First-principles data

Compound & Space group & observed & Theory & Remark & net spin moment [μB per atom] \\
\hline
dicalcium ferrite & Pnma, No. 62 & - & GGA-PBE & in its own antiferromagnetic order & 0.00 \\
V2GeC & P63/mmc & - & vdW-DF2 & - & 0.00 \\
potassium monoferrite & Pbca, No. 61 & - & RPBE & in its own antiferromagnetic order & 0.00 \\
Bi2MnTe4 & R-3m & - & RPBE & it relaxed far from the starting structure; in its own antiferromagnetic order & 0.00 \\
double perovskite cesium sodium iron chloride & - & - & rev-vdW-DF2 & in its own antiferromagnetic order & 0.00 \\
MAX-phase chromium aluminium carbide & - & - & LDA & - & 0.00 \\
L21 GaVMn2 & - & saturation moment per atom = 0.45 μB (polycrystal, 5 K, SQUID VSM magnetisation) & GGA-PBEsol & - & 0.48 \\
hcp thulium & - & saturation moment per atom = 7.1 μB (hcp) & revPBE & 4f moments left out & 0.00 \\
Co2FeSi & Fm-3m & saturation moment per atom = 1.49 μB & r²SCAN & - & 1.50 \\
C15 Zn2Zr & - & saturation moment per atom = 0.0567 μB (cubic Laves C15, extrapolated to zero temperature and zero field) & r²SCAN & - & 0.37 \\
K3GdF6 & P21/c & - & r²SCAN+D3 & - & 0.70 \\
MgCu2-type Ni2Sc & - & - & MS2 & - & 0.00 \\
Au2V & Cmcm, No. 63 & - & MS2 & in its own antiferromagnetic order & 0.00 \\
A15 niobium stannide & Pm-3n, No. 223 & - & LAK & - & 0.15 \\
osbornite (titanium mononitride) & - & - & r²SCAN0 & in its own antiferromagnetic order & 0.00 \\
B2 RhY & Pm-3m, No. 221 & - & r²SCAN+rVV10 & - & 0.00 \\